Ga3Te3I (Pnma): theory against experiment

### Volume
| source | value | notes |
|---|---|---|
| r²SCAN+rVV10 | 32.14 Å³/atom | calculated |
| expt. | 31.95 Å³/atom | diffraction |